First-principles data

Al3P2As in #6, neutral Li_i, simulation box of 48 atoms | r2SCAN | computed max. energy gap near E_F 1.611 eV | computed occupied-unoccupied gap 0.000 eV
WSe2 (tungsten diselenide), Ta_W in a sheet, substituted fraction x = 1/12 | PBEsol | computed max. energy gap near E_F 1.578 eV | computed occupied-unoccupied gap 0.000 eV
SrCaHgP2 in #36, neutral P_Hg, simulation box of 30 atoms | PBEsol | computed max. energy gap near E_F 0.255 eV | computed occupied-unoccupied gap 0.000 eV
Bi2SO6 in #15, H_O (site 1 of 3), 2.78% H doping | HSE06 | computed max. energy gap near E_F 2.404 eV | computed occupied-unoccupied gap 1.540 eV | net spin magnetic moment per cell 1 Bohr magnetons | maximum atom-resolved spin moment 0.427 Bohr magnetons
orthorhombic barium digermanide | rev-vdW-DF2 | computed max. energy gap near E_F 0.511 eV | computed occupied-unoccupied gap 0.511 eV; vs measured: band gap = 1.0 eV (orthorhombic)
HgZn2Te3 in #6 | DSH+SOC | computed max. energy gap near E_F 1.256 eV | computed occupied-unoccupied gap 1.256 eV
InSiTe3 in P-31m, Zn substituting for In, 1 in 6 | LDA | computed max. energy gap near E_F 0.233 eV | computed occupied-unoccupied gap 0.000 eV
Cd5Zn5S8Te2 in #1 | DD-r2SCANH | computed max. energy gap near E_F 1.782 eV | computed occupied-unoccupied gap 1.782 eV
Al8PAs6Sb in #25, Sn_P, substituted fraction x = 1/4 | HSE06 | computed max. energy gap near E_F 0.898 eV | computed occupied-unoccupied gap 0.000 eV
In6Ga2PtO8 in #225, Zn_Ga, substituted fraction x = 1/4 | r2SCAN+rVV10 | computed max. energy gap near E_F 1.045 eV | computed occupied-unoccupied gap 0.000 eV
Tl2MnSnTe4 in I-42m, neutral Te-on-Sn antisite, 32-atom cell | r2SCAN (remark: not the ground state) | computed max. energy gap near E_F 0.455 eV | computed occupied-unoccupied gap 0.455 eV
tetradymite-type Sb2SeTe2 | M06 | computed max. energy gap near E_F 1.203 eV | computed occupied-unoccupied gap 1.203 eV; vs measured: band gap = 0.34 eV (296 K, optical transmission)
NiHgF6 in #148, Ir_Ni, substituted fraction x = 1/4 | vdW-DF-cx (remark: doubtful) | computed max. energy gap near E_F 0.290 eV
tavorite LiNiSO4F, neutral O_i, simulation box of 32 atoms | ωB97X | computed max. energy gap near E_F 9.947 eV | computed occupied-unoccupied gap 9.947 eV | net spin magnetic moment per cell 0.000 Bohr magnetons | maximum atom-resolved spin moment 1.789 Bohr magnetons
KICl2 (potassium dichloroiodate(I)) in #166, Br_I, substituted fraction x = 1/7 | HSE06 | computed max. energy gap near E_F 3.145 eV | computed occupied-unoccupied gap 3.145 eV
Ba3ZrFe2O9 in #164, Ca_Ba (site 2 of 2), substituted fraction x = 1/9 | MS1 (remark: doubtful: the cells may differ in a second way, such as a distortion that only some of them made, so their differences needn't come from the stated change) | computed max. energy gap near E_F 0.551 eV | computed occupied-unoccupied gap 0.551 eV
Rb2KTeH in #123 | HSE06 | computed max. energy gap near E_F 3.210 eV | computed occupied-unoccupied gap 3.210 eV
stannite-type CuMn2InSe4 in #121, neutral V_Mn, simulation box of 32 atoms | r2SCAN | computed max. energy gap near E_F 0.895 eV | computed occupied-unoccupied gap 0.000 eV
Nb6Mn3O11 in #164 | r2SCAN (remark: not the ground state) | computed max. energy gap near E_F 0.325 eV | computed occupied-unoccupied gap 0.325 eV
zinc-blende TiC in F-43m, neutral Cu interstitial, 54-atom cell | HSEsol (remark: doubtful) | computed max. energy gap near E_F 0.901 eV | net spin magnetic moment per cell 0.992 Bohr magnetons
ordered Ga0.75Al0.25Se in #156, In_Al (site 2 of 2), 12.5% In doping | LC-ωPBE | computed max. energy gap near E_F 6.194 eV | computed occupied-unoccupied gap 6.194 eV
LuAl3C3 in #194, neutral V_Al (3-fold site), simulation box of 56 atoms | HSE06 (remark: doubtful: a hybrid seldom loses a moment, so this one has probably kept a false state from its start) | computed max. energy gap near E_F 0.752 eV | computed occupied-unoccupied gap 0.000 eV | net spin magnetic moment per cell 0.000 Bohr magnetons | maximum atom-resolved spin moment 0.009 Bohr magnetons
Sn2Ge5Se2Te5 in #8, neutral Sn_Ge (site 4 of 5), simulation box of 42 atoms | CAM-B3LYP+SOC | computed max. energy gap near E_F 2.313 eV | computed occupied-unoccupied gap 2.313 eV
CdZn6S7 in #5, Ga_Zn (site 3 of 3), substituted fraction x = 1/12 | HSE06 | computed max. energy gap near E_F 2.531 eV | computed occupied-unoccupied gap 0.000 eV
SrYCuS3 in #63, As_S (5-fold site), substituted fraction x = 1/18 | r2SCAN | computed max. energy gap near E_F 1.350 eV | computed occupied-unoccupied gap 0.000 eV
Cu10In5B5AsS19 in #1 | HSE06 | computed max. energy gap near E_F 1.362 eV | computed occupied-unoccupied gap 0.602 eV | maximum atom-resolved spin moment 0.166 Bohr magnetons
scheelite-type yttrium orthovanadate | AM05 | computed max. energy gap near E_F 2.803 eV | computed occupied-unoccupied gap 2.803 eV; vs measured: YVO4 (zircon, I41/amd): band gap = 3.8 eV (single crystal, optical absorption and reflectance)
Sr2Hf3O8 in #12, S_O (site 2 of 3), substituted fraction x = 1/16 | PBEsol | computed max. energy gap near E_F 3.682 eV | computed occupied-unoccupied gap 3.682 eV
In16PoS15Se8 in Cm | DD-r2SCANH | computed max. energy gap near E_F 3.031 eV | computed occupied-unoccupied gap 3.031 eV
Ba2CN2I2 in #12 | DD-r2SCANH | computed max. energy gap near E_F 5.808 eV | computed occupied-unoccupied gap 5.808 eV
GaAl3N4 in P21, Mg substituting for Al (site 2 of 3), 1 in 12 | HSE06 (remark: doubtful: a missing or small moment may come from starting with too little spin, or none) | computed max. energy gap near E_F 4.691 eV | computed occupied-unoccupied gap 0.000 eV; vs measured: Al0.75Ga0.25N (alloy, wurtzite, P63mc): band gap = 5.25 eV (film, 300 K, deep-UV photoluminescence)
Ca2MgS3 in #164, Sb_Mg, substituted fraction x = 1/4 | DD-r2SCANH | computed max. energy gap near E_F 1.574 eV | computed occupied-unoccupied gap 0.630 eV | net spin magnetic moment per cell 1 Bohr magnetons | maximum atom-resolved spin moment 0.443 Bohr magnetons